{"formula": "gamma-Ni", "case": "NSP calculation", "xc": "r2SCAN", "Drude plasma energy (mean over directions) [eV]": 6.537, "resistivity times mean free path, ρλ (mean over directions) [10⁻¹⁶ Ω m²]": 3.270, "energy relative to the ferromagnetic start [meV per Ni atom]": 115.0, "experiment": "Ni (Fm-3m): plasma energy 4.9 eV, product of resistivity and mean free path 18.3 10⁻¹⁶ Ω m² (film, 295 K, by Fuchs' model, Fuchs-Sondheimer fit of resistivity against thickness)"}
{"formula": "Ni3Pd", "sg": "Cmmm, orthorhombic", "xc": "PBEsol", "Drude plasma energy (mean over directions) [eV]": 6.771, "resistivity times mean free path, ρλ (mean over directions) [10⁻¹⁶ Ω m²]": 4.486, "Poisson's ratio (Hill average)": 0.309, "longitudinal speed of sound in a polycrystal [km/s]": 5.807, "transverse speed of sound in a polycrystal [km/s]": 3.051, "elastic Debye temperature [K]": 449.2}
{"formula": "rhombohedral Bi", "sg": "R-3m, rhombohedral", "xc": "LDA", "Drude plasma energy (mean over directions) [eV]": 2.220, "Drude plasma energy (in the basal plane) [eV]": 2.440}
{"formula": "L12 Pt3Zn", "sg": "Pm-3m, cubic", "xc": "PBE", "Drude plasma energy (mean over directions) [eV]": 6.291, "resistivity times mean free path, ρλ (mean over directions) [10⁻¹⁶ Ω m²]": 6.799, "Poisson's ratio (Hill average)": 0.353, "longitudinal speed of sound in a polycrystal [km/s]": 4.139, "transverse speed of sound in a polycrystal [km/s]": 1.971, "elastic Debye temperature [K]": 266.8}
{"formula": "InLi2Pb", "sg": "Fm-3m, cubic", "xc": "PBE", "Drude plasma energy (mean over directions) [eV]": 7.854, "resistivity times mean free path, ρλ (mean over directions) [10⁻¹⁶ Ω m²]": 10.01}
{"formula": "CuMo3", "sg": "R-3m, rhombohedral", "case": "in the unit cell of CuAl3", "xc": "PBE", "Drude plasma energy (mean over directions) [eV]": 5.511, "Drude plasma energy (in the basal plane) [eV]": 6.088, "Drude plasma energy (along c) [eV]": 4.121, "resistivity times mean free path, ρλ (mean over directions) [10⁻¹⁶ Ω m²]": 6.851, "resistivity times mean free path, ρλ (in the basal plane) [10⁻¹⁶ Ω m²]": 5.835, "resistivity times mean free path, ρλ (along c) [10⁻¹⁶ Ω m²]": 10.52}
{"formula": "cubic ReO3", "sg": "Pm-3m", "case": "at 5 GPa", "xc": "PBEsol", "Drude plasma energy (mean over directions) [eV]": 5.813, "resistivity times mean free path, ρλ (mean over directions) [10⁻¹⁶ Ω m²]": 13.01, "experiment": "ReO3 (Pm-3m) at ambient pressure: plasma energy 5.5 eV"}